Simulation summary

Te2Se (P63mc) / HSE06+D3(BJ) / computed minimum direct band gap 0.861 eV / hole effective mass mh* harmonically averaged over directions 0.274 m₀
Ag13Al2Ga11O26 (P-1), close pair / DFT-r2SCAN / pair association energy (negative favors association) -0.015 eV
Ga2SiS (1 1 0) (I-42d, tetragonal), 7.8 Å slab / r²SCAN+D3(BJ)-ATM / CBM depth below vacuum 4.05 eV
In2Ga2P3As (P1), neutral Ga-on-In antisite (site 1 of 4), 32-atom cell, from the pure elements / PET-OMat-S (machine-learned potential) / formation enthalpy -0.34 eV
SrIr2In2 (Fmmm, orthorhombic) / v2-sregTM / D(E) averaged from about 0.4 eV below to about 0.4 eV above EF 0.505 states/eV per atom
ScAgP2Se6 (P-31c, trigonal), two-dimensional structure, 4-layer slab / r²SCAN+D3(BJ)-ATM / CBM depth below vacuum 4.07 eV
Pt3Cu (1 1 0) (P4/mmm, tetragonal), 5.8 Å slab / DFT-HSE06 / D(E) averaged from about 0.2 eV below to about 0.2 eV above EF 0.614 states/eV per atom
AgBrCl, two-dimensional structure / BEEF-vdW / D(E) averaged from about 0.4 eV below to about 0.4 eV above EF 0.783 states/eV per atom
NbVMo6 (P4/mmm, tetragonal), point defect Ti_Mo (site 2 of 3), 1 of 24 replaced / DFT-r2SCAN / substitution energy E_sub -0.24 eV
Y2RhPd (Fm-3m) / DFT-r2SCAN / D(E) averaged from about 0.2 eV below to about 0.2 eV above EF 0.478 states/eV per atom / average Fermi velocity 7.122 10⁵ m/s
Ca2MnO4 (Pbam) / DFT-PBEsol / VRH shear modulus G 74.76 GPa / E_Hill 189.2 GPa / largest single-site spin moment (m_max) 2.571 μB / νH 0.265 / polycrystalline longitudinal sound velocity 7.548 km/s / vt (polycrystal) 4.267 km/s [observed: Ca2MnO4 (I41/acd): ordered moment 2.6 μB (for Mn, 1.5 K, neutron powder diffraction)]
SrPt3Ga2 (P6/mmm, hexagonal) / DFT-PBEsol (remark: doubtful) / D(E) averaged from about 0.4 eV below to about 0.4 eV above EF 0.237 states/eV per atom
Fe2Al3 (I4/mmm, tetragonal), point defect Al_Fe[0], Fe-rich limit, 25-atom supercell / DFT-PBEsol / formation enthalpy 1.66 eV
Sr3SiO (0 0 1) (Pnma, orthorhombic), 14.1 Å slab / HSE12s / CBM depth below vacuum 1.56 eV
Ag3AuSe2 (R32, rhombohedral) / PET-OMAD-S (machine-learned potential) / VRH shear modulus G 11.18 GPa / E_Hill 31.76 GPa / C11 70.41 GPa / C12 54.97 GPa / C13 53.59 GPa / C33 170.5 GPa
Sc2Te3 (C2/c), (010) surface, 6.1 Å film / DFT-r2SCAN / ionization potential 5.10 eV
Y3CBi (10-10) (P63/mmc, hexagonal), 5.8 Å slab / HSEsol / computed band gap Eg 0.00 eV
ordered HfTaSe3.5Te0.5 (Pm, monoclinic), point defect V_Se[0] (site 3 of 7), vs. pure elements, 24 atoms/cell / rVV10 / formation enthalpy 2.20 eV
FeRh2Co (1 0 0) (I-4m2, tetragonal), 3.6 Å slab / BLYP (remark: doubtful: it includes the strain energy of another functional's geometry) / surface energy σ 1.69 J m⁻²
PtAg3 (Pm-3m, cubic) / DFT-r2SCAN / average volume per atom 16.6 Å³ per atom
Ti2InS (R-3m, rhombohedral), point defect Hf_Ti, 1 of 14 replaced / DFT-HSE06 / D(E) averaged from about 0.4 eV below to about 0.4 eV above EF 0.590 states/eV per atom
Cu2SnSSe2 (Cmc21, orthorhombic) / DFT-r2SCAN / lattice constant a 11.88 Å / b 6.839 Å / length of lattice vector c 6.547 Å / theoretical density 5.442 g/cm3 / avg. NN distance rNN 2.363 Å / minimum interatomic distance 2.273 Å
NiCuAl (Cmcm, orthorhombic) / PET-OMat-S (machine-learned potential) / average volume per atom 12.0 Å³ per atom
ZrRhGa (Amm2, orthorhombic) / DFT-PBEsol / average volume per atom 16.4 Å³ per atom
RhMn2NiSe8 (C2/m) / rVV10 (remark: not the ground state) / magnetic moment 0.45 μB/atom
Ti2PtAl3 (Cmmm, orthorhombic) / DFT-PBEsol (remark: without LO-TO splitting) / highest Γ-point phonon frequency 356 cm⁻¹
InGaAl2P4 (I-42m), (100) surface, 5.6 Å film / DFT-r2SCAN / computed band gap Eg 1.37 eV
Ti2CoGa (P4/mmm), (110) surface, 9.8 Å film / DFT-r2SCAN / work function Φ 4.21 eV
PtRhNiAl3 (I4/mmm, tetragonal) / DFT-PBEsol / average volume per atom 13.1 Å³ per atom
Au6ZnGa (C2/m, monoclinic), point defect V_Zn[0], supercell size: 32 atoms / DFT-r2SCAN (remark: doubtful) / D(E) averaged from about 0.4 eV below to about 0.4 eV above EF 0.252 states/eV per atom
LiNbO2 (lithium niobite) (R3m, rhombohedral), (11-20) face, 5.8 Å slab / DFT-r2SCAN / CBM depth below vacuum 2.74 eV
Sn5Ge8Si (Cm, monoclinic), point defect In_Sn (site 2 of 5), 1 of 15 replaced / DFT-HSE06 / computed electronic gap between occupied and empty levels 0.000 eV